Calculated properties

With HISS, we obtain for rocksalt gallium nitride a calculated E_gap of 2.7 eV. In the lab, GaN (P63mc) shows a band gap of 3.34 eV.

Calculations on ordered W₀.₇₅Mo₀.₂₅ [#129] with HSE06 yield a calculated E_gap of 0.0 eV.

Calculations on Ba₂As [#139] (+3% biaxial strain in the (100) plane) with HSE03 yield a calculated E_gap of 0.0 eV.

Calculations on BaSr₂Zn₃O₆ [#5] with PBEsol yield a calculated E_gap of 2.2 eV.

Calculations on PbTiO3 [P21/m] with HSE06 yield a calculated E_gap of 4.1 eV.

With HISS, we obtain for yttrium niobate [#13] (+1.2% uniaxial strain along [100]) a calculated E_gap of 5.9 eV. In experiments on unstrained YNbO4 (C2/c), the band gap is 4.4 eV (transmittance).

Calculations on BaPdTe [I41md] with mBEEF yield a calculated E_gap of 0.5 eV.

With HSE06, we obtain for scheelite-type CaMoO4 [I41/a] (+2% biaxial strain in the (110) plane) a calculated E_gap of 4.8 eV. In the lab, unstrained CaMoO4 (I41/a) shows a band gap of 4.76 eV (single crystal, optical absorption edge).

Calculations on BiNbO4 [Cmc21] (+0.75% uniaxial strain along [010]) with HISS yield a calculated E_gap of 4.3 eV. In the lab, unstrained BiNbO4 (phase not stated) shows a band gap of 3.5 eV.

Calculations on InAlGa2TeSe3 [Cm] with DD-r2SCANH yield a calculated E_gap of 1.8 eV.

With RS-DDH, we obtain for RbCsS [#129] a calculated E_gap of 3.6 eV.

With r2SCAN+rVV10, we obtain for Sn2Ge2STe3 [Pm] a calculated E_gap of 0.5 eV.

Calculations on Li₂PbGeS₃Se [#8] with r²SCAN yield a calculated E_gap of 2.3 eV.

With LC-ωPBE, we obtain for SnHfSi2O7 [C2] a calculated E_gap of 9.0 eV.

With HISS, we obtain for ordered TiGe₀.₅Si₁.₅ [#129] a calculated E_gap of 0.0 eV.

Calculations on GePtO4 [P2/m] with HSE06 yield a calculated E_gap of 1.5 eV.

With PBEsol+SOC, we obtain for MgMoNi₂C [#123] a calculated E_gap of 0.0 eV.

With rev-vdW-DF2, we obtain for Pb2SnI6 [R-3m] a calculated E_gap of 1.9 eV.

With r²SCAN, we obtain for In₂Al₂NAs₃ [#156] (on the lattice of In2Al2NP3) a calculated E_gap of 0.0 eV.

Calculations on Ca2HfZr3Ir4 [C222] with AM05 yield a calculated E_gap of 0.0 eV.

Calculations on RbIrF6 [R-3m] with SCAN+rVV10 yield a calculated E_gap of 0.0 eV.

With HSE06, we obtain for HfSn₂SiO₈ [#119] a calculated E_gap of 4.2 eV.

Calculations on RhCdAuZn₃ [#139] with PBEsol yield a calculated E_gap of 0.0 eV.

Calculations on Ti₂MoCu [#123] (on the lattice of Ti2MoAl) with r2SCAN+SOC yield a calculated E_gap of 0.0 eV.